Relaxed structures from a DFT study of ZnTe (F-43m) with Li on 1.56% of the Zn sites (2.8×10²⁰ cm⁻³); periodic array of neutral dopants, at the undoped r2SCAN+rVV10 lattice

They can include metastable forms, forms that only their symmetry keeps from distorting, and reference structures, such as a clean host or a free molecule. Many lattices were held, and may come from another functional.

A doped cell (1 Li, 64 Te and 63 Zn atoms), relaxed in r2SCAN on the undoped crystal's lattice:
128
Lattice="0 12.1628 12.1628 12.1628 0 12.1628 12.1628 12.1628 0" pbc="T T T"
Li 0 0 0
Zn 3.029 3.029 0.033
Zn 6.081 6.081 0.003
Zn 9.134 9.134 0.033
Te 1.53 1.53 1.53
Te 4.568 4.568 1.522
Te 7.595 7.595 1.522
Te 10.633 10.633 1.53
Zn 3.029 0.033 3.029
Zn 0.033 3.029 3.029
Zn 6.08 3.041 3.041
Zn 3.041 6.08 3.041
Zn 9.122 6.083 3.041
Zn 6.083 9.122 3.041
Zn 12.13 9.134 3.029
Zn 9.134 12.13 3.029
Te 4.568 1.522 4.568
Te 1.522 4.568 4.568
Te 7.602 4.561 4.561
Te 4.561 7.602 4.561
Te 10.641 7.595 4.568
Te 7.595 10.641 4.568
Te 13.683 10.642 4.552
Te 10.642 13.683 4.552
Zn 6.081 0.003 6.081
Zn 3.041 3.041 6.08
Zn 9.122 3.041 6.083
Zn 0.003 6.081 6.081
Zn 6.081 6.081 6.081
Zn 12.16 6.081 6.081
Zn 3.041 9.122 6.083
Zn 9.122 9.122 6.08
Zn 15.197 9.128 6.076
Zn 6.081 12.16 6.081
Zn 12.163 12.163 6.069
Zn 9.128 15.197 6.076
Te 7.595 1.522 7.595
Te 4.561 4.561 7.602
Te 10.641 4.568 7.595
Te 1.522 7.595 7.595
Te 7.602 7.602 7.602
Te 13.684 7.601 7.601
Te 4.568 10.641 7.595
Te 10.644 10.644 7.601
Te 16.724 10.641 7.601
Te 7.601 13.684 7.601
Te 13.682 13.682 7.601
Te 10.641 16.724 7.601
Zn 9.134 0.033 9.134
Zn 6.083 3.041 9.122
Zn 12.13 3.029 9.134
Zn 3.041 6.083 9.122
Zn 9.122 6.08 9.122
Zn 15.197 6.076 9.128
Zn 0.033 9.134 9.134
Zn 6.08 9.122 9.122
Zn 12.162 9.121 9.121
Zn 18.25 9.128 9.128
Zn 3.029 12.13 9.134
Zn 9.121 12.162 9.121
Zn 15.204 12.164 9.121
Zn 6.076 15.197 9.128
Zn 12.164 15.204 9.121
Zn 9.128 18.25 9.128
Te 10.633 1.53 10.633
Te 7.595 4.568 10.641
Te 13.683 4.552 10.642
Te 4.568 7.595 10.641
Te 10.644 7.601 10.644
Te 16.724 7.601 10.641
Te 1.53 10.633 10.633
Te 7.601 10.644 10.644
Te 13.683 10.643 10.643
Te 19.773 10.642 10.642
Te 4.552 13.683 10.642
Te 10.643 13.683 10.643
Te 16.724 13.682 10.644
Te 7.601 16.724 10.641
Te 13.682 16.724 10.644
Te 10.642 19.773 10.642
Zn 9.134 3.029 12.13
Zn 3.029 9.134 12.13
Zn 6.081 6.081 12.16
Zn 12.163 6.069 12.163
Zn 9.121 9.121 12.162
Zn 15.204 9.121 12.164
Zn 6.069 12.163 12.163
Zn 12.163 12.163 12.163
Zn 18.257 12.163 12.163
Zn 9.121 15.204 12.164
Zn 15.204 15.204 12.162
Zn 12.163 18.257 12.163
Te 10.642 4.552 13.683
Te 7.601 7.601 13.684
Te 13.682 7.601 13.682
Te 4.552 10.642 13.683
Te 10.643 10.643 13.683
Te 16.724 10.644 13.682
Te 7.601 13.682 13.682
Te 13.683 13.683 13.683
Te 19.773 13.683 13.683
Te 10.644 16.724 13.682
Te 16.724 16.724 13.684
Te 13.683 19.773 13.683
Zn 9.128 6.076 15.197
Zn 6.076 9.128 15.197
Zn 12.164 9.121 15.204
Zn 9.121 12.164 15.204
Zn 15.204 12.162 15.204
Zn 12.162 15.204 15.204
Zn 18.25 15.197 15.197
Zn 15.197 18.25 15.197
Te 10.641 7.601 16.724
Te 7.601 10.641 16.724
Te 13.682 10.644 16.724
Te 10.644 13.682 16.724
Te 16.724 13.684 16.724
Te 13.684 16.724 16.724
Te 19.765 16.724 16.724
Te 16.724 19.765 16.724
Zn 9.128 9.128 18.25
Zn 15.197 15.197 18.25
Zn 18.244 18.244 18.244
Zn 12.163 12.163 18.257
Te 10.642 10.642 19.773
Te 13.683 13.683 19.773
Te 16.724 16.724 19.765
Te 19.765 19.765 19.765
